First-principles data

DFT-r2SCAN run on Al8In3P12Tl (space group No. 1) finished: heat of formation = -0.57 eV/atom
DFT-r2SCAN run on Zn2SnSiAs4 (space group I-4) finished: G-modulus = 41 GPa, elastic modulus = 102 GPa
DFT-r2SCAN run on (10-12)-oriented Ba3In2O9W surface (space group No. 164) finished: γ_surf = 1.13 J/m^2
DFT-r2SCAN run on Ni2SnTi (space group No. 225) finished: cell volume per atom = 13.9 Å^3/atom; vs experiment: volume = 14.11 Å³/atom (diffraction)
DFT-HSE06 run on La8O26Si5Sr2Ti (space group No. 1) finished: calculated direct gap Eg^dir = 6.04 eV, calculated band gap with SOC = 6.01 eV
DFT-r2SCAN run on Zr2TaC2 (space group C2/c), dilute Cu solute finished: ΔH_sol(Cu) = 2.54 eV, Cu dissolution enthalpy under solute-saturated conditions = 2.70 eV, Cu impurity relaxation volume Ω_rel = 9.3 Å^3, ΔH_sol(saturation) − ΔH_sol(elemental reference) = 0.16 eV
HSE06+D3 run on ordered AgInTe0.5Se1.5 (space group No. 5) finished: net spin moment = 0.00 μB/atom
rev-vdW-DF2 run on In3Se4 (space group No. 166) finished: ρ = 6.14 g/cc, energy above the convex hull of competing phases = -12 meV atom⁻¹, DOS at EF = 0.16 per eV per atom
DFT-r2SCAN run on AsReTa (space group No. 62) finished: cell volume per atom = 15.7 Å^3/atom
DFT-HSE06 run on CoO4Te (space group No. 14) finished: maximum local magnetic moment = 2.63 μ_B, magnetization = 0.00 T, magnetic energy difference ΔE = E_other − EFM (lowest-energy other order) = -10 meV per magnetic atom
DFT-r2SCAN run on orthorhombic IrSi finished: root-mean-square Fermi speed ⟨v_F²⟩^(1/2) = 4.96 10⁵ m/s, plasma frequency along the a axis = 1.84 eV, ωp,b = 5.66 eV, Drude plasma frequency for E ∥ c = 2.95 eV
the study of a defect (r2SCAN+rVV10, against HSE06's band edges) run on Bi2Te3 (space group No. 12), Ca_i finished: defect formation energy at mid-gap under the most favorable growth conditions = 1.28 eV, interstitial formation energy at mid-gap (elemental reference) = -2.70 eV